Relaxed structures from a DFT study of AlN (P63mc) with Te on 2.78% of the N sites (1.3×10²¹ cm⁻³); periodic array of neutral dopants, at the undoped r2SCAN lattice

They can include metastable forms, forms that only their symmetry keeps from distorting, and reference structures, such as a clean host or a free molecule. Many lattices were held, and may come from another functional.

A doped cell (36 Al, 35 N and 1 Te atoms, net moment 1 μB), relaxed in r2SCAN on the undoped crystal's lattice:
72
Lattice="4.6606 -8.0724 0 -9.3212 0 0 0 0 -9.9581" pbc="T T T"
Al 0 -3.588 -9.932
Te -4.661 -6.279 -8.138
N -1.486 -6.266 -8.066
N 1.486 -6.266 -8.066
N -6.259 -3.535 -8.066
N -3.063 -3.535 -8.066
N -7.744 -0.962 -8.066
N -1.577 -0.962 -8.066
N -4.661 -0.897 -8.092
N 0 -3.588 -8.043
Al 0 -7.198 -7.451
Al -1.55 -4.482 -7.472
Al 1.55 -4.482 -7.472
Al -6.194 -1.782 -7.451
Al -3.127 -1.782 -7.451
Al 0 -1.798 -7.472
Al -2.722 -7.398 -7.268
Al 2.722 -7.398 -7.268
Al -4.661 -4.04 -7.268
N -1.553 -4.484 -5.568
N 1.553 -4.484 -5.568
N 0 -1.795 -5.568
N 0 -7.173 -5.54
N -6.216 -1.795 -5.54
N -3.105 -1.795 -5.54
N -3.069 -7.197 -5.429
N 3.069 -7.197 -5.429
N -4.661 -4.441 -5.429
Al -4.661 -6.279 -4.954
Al 0 -3.588 -4.98
Al -4.661 -0.897 -4.958
Al -1.519 -6.255 -4.935
Al 1.519 -6.255 -4.935
Al -6.252 -3.57 -4.935
Al -3.069 -3.57 -4.935
Al -7.771 -0.938 -4.935
Al -1.55 -0.938 -4.935
N -1.522 -6.255 -3.071
N 1.522 -6.255 -3.071
N -6.251 -3.572 -3.071
N -3.071 -3.572 -3.071
N 0 -3.588 -3.079
N -7.773 -0.936 -3.071
N -4.661 -0.897 -3.064
N -1.549 -0.936 -3.071
N -4.661 -6.279 -2.973
Al -3.035 -7.217 -2.573
Al 3.035 -7.217 -2.573
Al -4.661 -4.401 -2.573
Al 0 -7.175 -2.47
Al -1.54 -4.477 -2.463
Al 1.54 -4.477 -2.463
Al -6.215 -1.794 -2.47
Al -3.106 -1.794 -2.47
Al 0 -1.81 -2.463
N -3.043 -7.213 -0.706
N 3.043 -7.213 -0.706
N -4.661 -4.41 -0.706
N 0 -7.176 -0.592
Al -4.661 -6.279 -0.644
N -1.552 -4.484 -0.577
N 1.552 -4.484 -0.577
N -6.214 -1.794 -0.592
N -3.107 -1.794 -0.592
N 0 -1.796 -0.577
Al -1.552 -6.285 -0.006
Al 1.552 -6.285 -0.006
Al -6.209 -3.584 -0.006
Al -3.112 -3.584 -0.006
Al -7.762 -0.895 -0.006
Al -4.661 -0.897 -0.015
Al -1.56 -0.895 -0.006

A doped cell (36 Al, 35 N and 1 Te atoms, net moment 1 μB), relaxed in r2SCAN on the undoped crystal's lattice:
72
Lattice="4.6606 -8.0724 0 -9.3212 0 0 0 0 -9.9581" pbc="T T T"
Al 0.001 -3.593 -9.933
Al -7.748 -0.895 -9.942
Al -1.571 -0.895 -9.942
Te -4.66 -6.194 -8.15
N -1.502 -6.282 -8.054
N 1.504 -6.281 -8.054
N -6.29 -3.564 -8.115
N -3.029 -3.564 -8.115
N -4.66 -0.822 -8.096
N 0.001 -3.594 -8.045
N -7.706 -0.967 -8.033
N -1.614 -0.966 -8.033
Al 0.001 -7.155 -7.478
Al -1.551 -4.482 -7.479
Al 1.553 -4.481 -7.479
Al 0.001 -1.8 -7.468
Al -6.125 -1.838 -7.439
Al -3.195 -1.838 -7.44
Al -2.783 -7.381 -7.29
Al 2.784 -7.38 -7.29
Al -4.66 -3.936 -7.24
N 0.001 -7.175 -5.575
N -1.553 -4.478 -5.572
N 1.555 -4.478 -5.572
N 0.001 -1.792 -5.565
N -6.232 -1.769 -5.525
N -3.088 -1.769 -5.525
N -3.064 -7.202 -5.446
N 3.065 -7.203 -5.446
N -4.66 -4.459 -5.396
Al -4.66 -6.284 -4.96
Al 0.001 -3.583 -4.98
Al -4.66 -0.899 -4.962
Al -1.518 -6.251 -4.95
Al 1.519 -6.251 -4.95
Al -6.247 -3.556 -4.94
Al -3.073 -3.557 -4.94
Al -7.779 -0.937 -4.926
Al -1.541 -0.938 -4.926
N -1.522 -6.257 -3.086
N 1.523 -6.256 -3.086
N -6.256 -3.565 -3.075
N -3.064 -3.565 -3.075
N 0.001 -3.581 -3.077
N -7.778 -0.933 -3.062
N -4.66 -0.889 -3.067
N -1.542 -0.934 -3.062
N -4.66 -6.291 -2.984
Al -3.031 -7.219 -2.57
Al 3.033 -7.219 -2.571
Al -4.66 -4.402 -2.606
Al 0.001 -7.17 -2.475
Al -1.537 -4.477 -2.473
Al 1.539 -4.477 -2.473
Al -6.213 -1.789 -2.471
Al -3.106 -1.789 -2.47
Al 0.001 -1.805 -2.443
N -3.044 -7.214 -0.703
N 3.044 -7.214 -0.703
Al -4.661 -6.276 -0.656
N -4.66 -4.411 -0.739
N 0.001 -7.164 -0.6
N -1.546 -4.492 -0.59
N 1.547 -4.491 -0.59
N -6.208 -1.788 -0.593
N -3.112 -1.788 -0.592
N 0.001 -1.789 -0.547
Al -1.555 -6.285 -0.009
Al 1.556 -6.285 -0.009
Al -6.211 -3.589 -0.027
Al -3.109 -3.589 -0.028
Al -4.66 -0.881 -0.014
